compound, symmetry, case, theory, result, measured
orthorhombic B2NbO6Rb, "Pmn2_1, #31", -, HSE, net spin moment 0.00 Bohr magnetons per atom, -
orthorhombic AcPtS3Y, "Cmcm, #63", -, HSE, calculated energy gap 1.39 eV, -
orthorhombic triiron boride, "Pnma, #62", -, GGA-PBE, D_calc 7.55 g/cm³; decomposition energy (negative if stable) 19 meV atom⁻¹; cohesive energy (E_coh) 5.46 eV per atom; density of states at the Fermi level 0.79 per eV per atom, "Fe3B (tetragonal, I-4): density 7.3 g/cm³ (theoretical density)"
orthorhombic BBr2H4Y, "I222, #23", -, derived from G0W0 with the Bethe-Salpeter equation (from r2SCAN), calculated distance of the optical gap E_opt from 4.4 eV 0.38 eV, -
rhombohedral C2KMoO6, "R-3, #148", -, r²SCAN, average volume per atom 12.9 Å³/atom, -
Co2O3, R-3c, substrate: sapphire(0001), r2SCAN+U, epitaxial strain on sapphire(0001) (best simple lattice match) 0.2 %; epitaxial strain on sapphire(0001) (best symmetry-preserving lattice match) 0.2 %; ε_misfit (best simple symmetry-preserving match on α-Al₂O₃(0001)) 0.2 %; minimum coincidence cell area A_min on sapphire(0001) for strain up to 2% 20 Å², -
monoclinic NpO6TiU, "Pc, #7", -, r²SCAN, average volume per atom 12.5 Å³/atom, -
tetragonal BaLaMnO4, "I4mm, #107", -, r²SCAN, average volume per atom 14.5 Å³/atom, -
monoclinic titanium dioxide, "C2/m, #12", -, r2SCANh, average volume per atom 12.8 Å³/atom, TiO2 (P42/mnm): volume 10.38 Å³/atom (diffraction)
NaCl-type lanthanum antimonide, -, -, r²SCAN, decomposition energy (negative if stable) -291 meV atom⁻¹; density of states at the Fermi level 0.06 per eV per atom, -
orthorhombic chromium(II) fluoride, "Pca2_1, #29", -, r2SCAN+U+rVV10, D_calc 3.87 g/cm³; decomposition energy (negative if stable) 52 meV atom⁻¹, "CrF2 (monoclinic, P21/c): density 3.79 g/cm³"
hexagonal CaF6Th, "P-6m2, #187", -, r²SCAN, D_calc 6.20 g/cm³; decomposition energy (negative if stable) 76 meV atom⁻¹; cohesive energy (E_coh) 5.95 eV per atom, -
Sr(N3)2, Fddd, -, HSE, calculated minimum direct band gap 5.00 eV, -
K2Zr(BO3)2, R-3m, -, HSE, calculated minimum direct band gap 5.31 eV, -
KEuGeS4, P21, -, GGA-PBE, maximum atomic magnetic moment μ_max 6.38 μ_B; magnetization 0.37 T; abs(P(EF)) 98 %; magnetic energy difference ΔE = E_other − EFM (lowest-energy other order) 2 meV per magnetic atom, -
Ac2O2(NO3)I, Pc, no spin, r2SCAN+rVV10, formation enthalpy -2.29 eV per atom, -
CaLaMnH6, F-43m, -, GGA-PBE, D_calc 4.24 g/cm³; decomposition energy (negative if stable) -48 meV atom⁻¹; cohesive energy (E_coh) 3.15 eV per atom, -
trigonal HfS2Se4Zr2, "P-3m1, #164", -, HSE, calculated energy gap 1.06 eV, -
cubic F6KLuTl2, "Fm-3m, #225", -, HSE, calculated energy gap 5.98 eV, -
rhombohedral boron nitride, "R3m, #160", -, DD-r2SCANH, calculated energy gap 8.03 eV, "BN (hexagonal, P63/mmc): band gap 6.4 eV (approximate)"
rhombohedral P2Se6Sn, "R3, #146", -, rev-vdW-DF2, formation enthalpy -0.14 eV per atom, -
trigonal CsF6HfTl, "P-3m1, #164", -, r²SCAN, average volume per atom 18.4 Å³/atom, -
monoclinic lithium orthoantimonate, "P2/c, #13", -, r²SCAN, shear modulus 64 GPa; Young's modulus 158 GPa, -
trigonal BIrPtTh, "P3_212, #153", -, r²SCAN, D_calc 15.16 g/cm³; decomposition energy (negative if stable) 91 meV atom⁻¹; cohesive energy (E_coh) 7.15 eV per atom; density of states at the Fermi level 0.38 per eV per atom, -